Calculated properties

We ran HSE06+D3 on W2Mo2S2Te5Se (space group Cm) ((001) in-plane biaxial strain of +3%, no out-of-plane cell relaxation) and found that its nearest-neighbor distance averaged over all atoms is 2.551 angstrom, its shortest W–neighbor distance in the first coordination shell is 2.424 angstrom and its distance from W to its farthest first-shell neighbor is 2.729 angstrom. We ran r2SCAN+D3(BJ) on AlB3N4 (space group Imm2) and found that its m_e* is 0.70 m₀. When the copper gallium fluoride CuGaF4 (space group P-43m) (external pressure of 4 GPa) is calculated with DFT (LDA), the cell volume per atom is 13.2 Å^3/atom. When copper germanium telluride (space group Imm2) is calculated with DFT-r2SCAN, the density ρ is 6.014 g/cm3, the nearest-neighbor distance averaged over all atoms is 2.567 angstrom, the lattice parameter along the a axis is 4.288 angstrom, the cell parameter along the b axis is 12.65 angstrom, the c lattice constant is 5.932 angstrom and the shortest interatomic distance involving Cu is 2.554 angstrom. In experiments on Cu2GeTe3 (Imm2), a = 4.212 Å (X-ray powder diffraction, on the paper's own axes). In experiments on Cu2GeTe3 (tetragonal), the density is 5.95 g/cm³ (experimental, not X-ray). We ran SevenNet-l3i5+D3(BJ) (machine-learned potential) on C4H16Cl4FeN2 (space group P2_1/c) (external pressure of 2 GPa) and found that its lowest zone-center optical phonon frequency (negative if imaginary) is 44.82 1/cm. We ran DFT-PBEsol on Hg5ZnSe5Te (space group Pmm2) and found that its ΔH_f is -0.24 eV per atom. We ran DFT-PBEsol on the lead tin mercury selenide Pb3SnHgSe5 (space group R3m) and found that its ΔH_f is -0.42 eV per atom. We ran DFT-HSE06 on intermetallic V2Ru (space group I4/mmm) and found that its lowest zone-center optical phonon frequency (negative if imaginary) is 195.3 1/cm.